PET-OMAD-S+D3(BJ) (machine-learned potential) run on ordered AlAs0.5Sb0.5 (P3m1) finished: V/N = 25.1 Å³/atom
DFT (PBE) run on γ′-Fe4C (Pm-3m) finished: lattice constant a = 3.762 Å, density ρ = 7.342 g/cm3, average nearest-neighbour interatomic distance = 2.037 Å, shortest Fe–X distance (X in the first shell) = 1.881 Å, longest Fe–neighbour distance in the first coordination sphere = 2.660 Å
MACE-MPA-0 (machine-learned potential) run on NbMnIrNi (Pmm2), -1% uniaxial strain along [100] finished: E_strained − E_unstrained = 0.910 meV per atom, uniaxial stress (+ tensile, − compressive) = -2.071 GPa
SevenNet-l3i5 (machine-learned potential) run on In2ScAlO6 (R-3) finished: C44 = 65.80 GPa, Poisson's ratio (Hill) = 0.267, longitudinal sound speed in the polycrystalline material = 6.687 km s⁻¹, isotropic aggregate V_S = 3.773 km s⁻¹, Θ_D (elastic) = 552.4 K
PBE+D3(BJ) run on Sn4S5Se3 (P3m1), -4.5% biaxial strain in the (0001) plane, other dimensions held finished: average nearest-neighbour interatomic distance = 2.584 Å, shortest Sn–X distance (X in the first shell) = 2.547 Å, longest Sn–neighbour distance in the first coordination sphere = 2.655 Å
PET-OMat-S (machine-learned potential) run on ordered Hf0.8Zr0.2C (I4/mmm), +0.75% isotropic strain within the (001) plane finished: V/N = 12.8 Å³/atom
WC run on iron(II) bromide (FeBr2) (P42/mnm) (remark: not the ground state) finished: magnetization M = 1.33 μB/atom; vs expt.: FeBr2 (P-3m1): saturation moment per atom 1.416 μB (in a saturating field, 4.2 K, magnetization above the metamagnetic transition at 3.15 T)
optB88-vdW run on Ti2CS2 (I4/mmm), +1% biaxial strain in the (001) plane, other dimensions held (remark: doubtful) finished: electronic density of states near the Fermi level (within about 0.2 eV) = 0.265 states/eV per atom
DFT (PBE) run on HgSnS2, two-dimensional (2D) nanosheet (remark: doubtful) finished: electron affinity (EA) = 4.93 eV
PBE+D4 run on ordered In0.5GaAl0.5O3 (Cm) finished: harmonic average of the effective mass of holes over crystal directions = 5.665 m₀
revTPSS run on TaMoN2 (P-6m2), at a pressure of 6 GPa finished: electronic density of states near the Fermi level (within about 0.2 eV) = 0.451 states/eV per atom, mean Fermi speed = 4.812 10⁵ m/s
LAK run on ordered Fe2In0.5Al0.5B2 (Cmmm) (remark: not the ground state) finished: electronic density of states near the Fermi level (within about 0.2 eV) = 0.244 states/eV per atom, near-E_F spin polarization = -16.26 %, maximum site-projected spin moment = 1.702 μ_B
SevenNet-0 (machine-learned potential) run on beta-cobalt aluminide, +1.5% [111] uniaxial strain (remark: without LO-TO splitting) finished: maximum zone-center phonon frequency (no LO-TO splitting) = 249 cm-1
PBE+D3 run on bismuth telluride (Bi2Te3) (R-3m), +0.5% isotropic strain within the (0001) plane finished: V/N = 35.0 Å³/atom; vs expt.: unstrained Bi2Te3 (R-3m): volume 33.87 Å³/atom (diffraction)
DFT (PBE) run on NiAs-type titanium monoantimonide finished: electronic density of states near the Fermi level (within about 0.2 eV) = 0.930 states/eV per atom
DFT-LDA run on Mo5B2Si (I4/mcm) finished: electronic density of states near the Fermi level (within about 0.4 eV) = 0.625 states/eV per atom